Simulation summary

* trigonal W2Mo2SeTe7 (P3m1), ε_[1-100] = +1%, uniaxial: GW (G0W0@r²SCAN) computed band-gap energy 0.77 eV
* cubic MnIrCoPb intermetallic (F-43m), lattice parameters set to MnIrCoGe values: HSE06 computed band-gap energy 0.00 eV
* hexagonal CdAg3 intermetallic (P6_3/mmc), -0.75% isotropic strain within the (0001) plane: HSE06 computed band-gap energy 0.00 eV
* monoclinic IrPt5 intermetallic (C2/m), under 12 GPa pressure: HSE12 computed band-gap energy 0.00 eV
* triclinic As4TeO7 (P-1): B1WC computed band-gap energy 2.59 eV
* cubic BaNbO3, +1% equibiaxial strain in (111), other strain components zero: HSE06 computed band-gap energy 0.00 eV
* C6Cl2N4S2 (P21/c), at 2 GPa: LDA computed band-gap energy 1.07 eV
* hexagonal palladium sulfide (PdS) (P6_3/mmc), +1% isotropic strain within the (0001) plane: LDA computed band-gap energy 0.00 eV; vs experimental value: unstrained PdS (P42/m): band gap 1.6 eV
* tetragonal barium indium bismuth oxide (Ba2InBiO6) (P4/mmm), P4/mmm ordering, 67% unlike pairs: mBJ computed band-gap energy 0.34 eV
* α-MoB2 (P6/mmm), -3% isotropic strain within the (11-20) plane: optB88-vdW computed band-gap energy 0.00 eV; vs experimental value: unstrained MoB2 (hexagonal, P6/mmm): band gap 0 eV (metallic, no gap)
* orthorhombic tridymite (SiO2) (C2221): N12 computed band-gap energy 6.17 eV; vs experimental value: SiO2 (quartz, P3121): band gap 9.0 eV (approximate)
* V10NbW (C2/m), Immm order: HSE06 computed band-gap energy 0.00 eV
* rhombohedral magnesium vanadium fluoride (MgVF6) (R-3): GAM computed band-gap energy 0.00 eV
* W3Co3Pt2 (Pmm2): LDA computed band-gap energy 0.00 eV
* trigonal Cr2MoSe4Te2 (P3m1): HSE06 (remark: not the ground state; doubtful) computed band-gap energy 0.00 eV
* trigonal AlSbSiS (P3m1): PBEsol+D3 computed band-gap energy 0.72 eV
* hexagonal SbCl5 (P6_3/mmc), under 1 GPa pressure: r²SCAN+D3(BJ) computed band-gap energy 1.86 eV
* tetragonal HfRh2Cu intermetallic (P4/mmm): LAK computed band-gap energy 0.00 eV
* γ-CsPbI3 (Pnma): PBEsol computed band-gap energy 2.38 eV
* Cs2UO2Cl4 (C2/m), +3% biaxial strain in the (010) plane: HSE06 computed band-gap energy 4.25 eV
* orthorhombic Cs2ZnClI3 (Immm): HSE06 computed band-gap energy 2.74 eV
* Mg2Hg3ZnS6 (P3m1), at 1 GPa: PBEsol computed band-gap energy 0.50 eV
* MgCuSb (P63/mmc): HSEsol computed band-gap energy 0.00 eV
* monoclinic molybdenum tungsten oxide (Mo3WO12) (Cm), +1% isotropic strain within the (001) plane: evGW@r²SCAN computed band-gap energy 3.91 eV
* orthorhombic zinc phosphide (ZnP2) (Pna2_1), under 20 GPa pressure: M05-2X computed band-gap energy 3.99 eV; vs experimental value: ZnP2 (P43212): band gap 2.22 eV (roughly, an indirect gap, at 4.2 K, by optical absorption, on a single crystal)
* monoclinic Ba3Sc2Bi4 intermetallic (C2/m), -0.75% isotropic strain within the (100) plane: PBEsol computed band-gap energy 0.20 eV
* Ge5Se3Te2 (C2/m), at 1.5 GPa: mBEEF (remark: doubtful: the gap is so narrow that the bands may be crossed or inverted) computed band-gap energy 0.13 eV
* monoclinic MnGe7SeTe7 (Cm): PBEsol0 computed band-gap energy 1.31 eV
* tetragonal iron cobalt platinum nitride (FeCo2PtN) (P4/mmm), under 3 GPa pressure: HSE06 computed band-gap energy 0.00 eV
* stannite-type Cu2CdGeTe4, sheared by +4.5% between the [110] and [001] axes: rSCAN (remark: doubtful: the gap is so narrow that the bands may be crossed or inverted) computed band-gap energy 0.04 eV
* Li5NI2 (Immm), on the lattice of Li5NBr2: PBEsol+D3(BJ) computed band-gap energy 2.13 eV
* tetragonal Fe3ZnCd2 intermetallic (P4/mmm): HSE06 computed band-gap energy 0.00 eV